Within rev-vdW-DF2, MgGeO2 in P4mm, no. 99 (remark: doubtful) is found to have a hole mass (harmonic mean over directions) of 1.865 m_e.

Within DFT-PBE, Li5Ni9As7 in P-6, no. 174 is found to have an energy of formation of -0.48 eV per atom.

ordered YSc2.5Al0.5N4 in P4/mmm, no. 123 was studied in DFT-r2SCAN, where its mean electron mass equals 0.25 electron masses.

ScFeGe in P-62m, no. 189 was studied in DFT-PBE, where its density of states within about 0.2 eV of the Fermi level equals 0.979 states/eV per atom, its spin polarisation near the Fermi level equals -48.28 % and its largest spin moment on one atom equals 1.982 μB. Experiment gives it an ordered moment of 0.53 μB (hexagonal Fe2P-type, single crystal, for Fe, 4 K, single-crystal neutron diffraction).

TiTa2WCo8 in P3m1, no. 156 was studied in revTPSS, where its theoretical band gap equals 0.00 eV.

Within DFT-PBE, ordered In0.5Al0.5As0.5Sb0.5 in Pmm2, no. 25 (+0.75% equibiaxial strain in (100)) is found to have a lattice constant a of 4.332 Å, a lattice constant b of 4.434 Å, a lattice constant c of 6.238 Å, a density of 4.691 g/cm³, a mean distance to the nearest neighbour of 2.625 Å and a shortest distance from Sb to its first shell of neighbours of 2.693 Å.

Within DFT-PBEsol, PtZnAl4 in I422 (remark: doubtful: it includes the strain energy of another functional's geometry) is found to have an energy of formation of -0.37 eV per atom.

ScBN2 in C2/m, no. 12 (cell parameters taken from AlBN2) was studied in rev-vdW-DF2, where its theoretical band gap equals 0.75 eV.

Within DFT-PBEsol, ordered Lu2CTe0.5Se0.5 in R3m, no. 160 is found to have an energy of formation of -0.50 eV per atom.

A sheet of SbI3 (-1.6% biaxial strain in its plane) was studied in DFT (LDA), where its energy relative to the unstrained cell equals 2.403 meV/atom and its mean in-plane stress, positive in tension equals -0.459 N/m.

Within DFT-r2SCAN, TiNbGe2 in Cmmm, no. 65 (-1% equibiaxial strain in (001)) is found to have a lattice constant a of 3.611 Å, a lattice constant b of 4.697 Å, a lattice constant c of 7.655 Å, a density of 7.316 g/cm³, a mean distance to the nearest neighbour of 2.612 Å and a shortest distance from Ge to its first shell of neighbours of 2.594 Å.

InSi2TaO8 in I-4m2, no. 119 (cell parameters taken from BiSi2TaO8) was studied in DFT-PBE, where its hole mass (harmonic mean over directions) equals 2.574 m_e.

Within PBE+D3(BJ), In2GaTe2S2 in Pm, no. 6 is found to have a density of states within about 0.4 eV of the Fermi level of 0.275 states/eV per atom.

Within DFT-r2SCAN, CoIr2 in P-3m1, no. 164 (+2% equibiaxial strain in (0001)) is found to have a net moment of 0.62 μB per atom.

Within r2SCAN+rVV10, AgTaO3 in R-3c is found to have a volume of 12.1 Å³ per atom. In the lab, AgTaO3 (R3c) shows a volume of 12.10 Å³/atom (diffraction).

Na2In2GeS6 in Cc (+0.75% uniaxial strain along [100]) was studied in DFT-PBE, where its lattice constant a equals 12.35 Å, its lattice constant b equals 8.010 Å, its lattice constant c equals 12.53 Å, its density equals 3.056 g/cm³, its mean distance to the nearest neighbour equals 2.431 Å and its shortest distance from Na to its first shell of neighbours equals 2.793 Å. In the lab, Na2In2GeS6 (Cc) shows a = 12.165, b = 7.821, c = 12.236 Å (single crystal, 293 K, single-crystal X-ray diffraction, on the paper's own axes). In the lab, unstrained Na2In2GeS6 (monoclinic, Cc) shows a density of 3.256 g/cm³ (from X-ray cell).

Within revTPSS, Cu6GaBi in Pmm2, no. 25 is found to have a density of states within about 0.2 eV of the Fermi level of 0.288 states/eV per atom.

Mo2ZrN3 in P-3m1, no. 164 (+2% equibiaxial strain in (0001)) was studied in PET-MAD-S 1.6 (machine-learned potential), where its energy relative to the unstrained cell equals 14.45 meV/atom and its mean in-plane stress, positive in tension equals 10.46 GPa.

Within TPSS, a 2D slab of ScSbSe2Te (ε_biax = +2% in plane) (remark: doubtful) is found to have an ionization potential of 4.98 eV.

Within DFT-r2SCAN, a 2D slab of ordered GaSe0.5S0.5 (ε_biax = +1% in plane) (remark: doubtful) is found to have an electron affinity of 3.80 eV.

Within DFT-PBE, Hf2ZrSiO8 in Amm2, no. 38 is found to have a density of 7.417 g/cm³, a mean distance to the nearest neighbour of 1.918 Å, a lattice constant a of 3.718 Å, a lattice constant b of 6.567 Å, a lattice constant c of 11.08 Å and a mean distance from the Si site to its 4 nearest neighbours of 1.829 Å.

ordered Ta0.5Nb0.5Bi in Cm, no. 8 was studied in PET-OMAD-S (machine-learned potential) (remark: without LO-TO splitting), where its top optical phonon equals 213 cm⁻¹.

Within GFN1-xTB (tight binding), ordered In0.5Ga0.5P in P3m1, no. 156 (+1% [0001] uniaxial strain) is found to have a volume of 24.2 Å³ per atom.

B1 LiCl (biaxially strained by +2% in the (001) plane, cell otherwise fixed) was studied in PET-MAD-S 1.6 (machine-learned potential) (remark: without LO-TO splitting), where its top optical phonon equals 196 cm⁻¹. When LiCl (Fm-3m) is measured, the highest zone-centre phonon is 201 cm⁻¹ (film, far-infrared transmission).

Within SCAN, CrN in I4/mmm, no. 139 (+2.4% equibiaxial strain in (100)) is found to have a theoretical band gap of 0.00 eV.

Within DFT-PBE, ScAlN2 in C2/m is found to have a volume of 10.1 Å³ per atom.

Cu3FeSi4 in R3, no. 146 (under an applied pressure of 7.5 GPa) was studied in DFT-PBEsol, where its density of states within about 0.2 eV of the Fermi level equals 0.411 states/eV per atom.

Pb2CGe in P-4m2, no. 115 was studied in DFT-PBEsol (remark: doubtful), where its mean Fermi velocity equals 4.128 10⁵ m/s.

InCuSc2O4 in P-6m2, no. 187 was studied in DFT (LDA), where its lowest optical phonon at the zone centre (negative if imaginary) equals 42.98 cm⁻¹.

Ir3Ge7-type Mo3Sb7 (under an applied pressure of 1 GPa) was studied in DFT-PBE (remark: doubtful), where its density of states within about 0.4 eV of the Fermi level equals 0.721 states/eV per atom.

ordered Hf0.5Ti0.5WMo in Imm2, no. 44 (+1% equibiaxial strain in (001)) was studied in SevenNet-l3i5 (machine-learned potential), where its volume equals 18.0 Å³ per atom.

hexagonal InN (+3% [0001] uniaxial strain) was studied in GFN1-xTB (tight binding), where its energy relative to the unstrained cell equals 4.848 meV/atom and its uniaxial stress, positive in tension equals 3.006 GPa.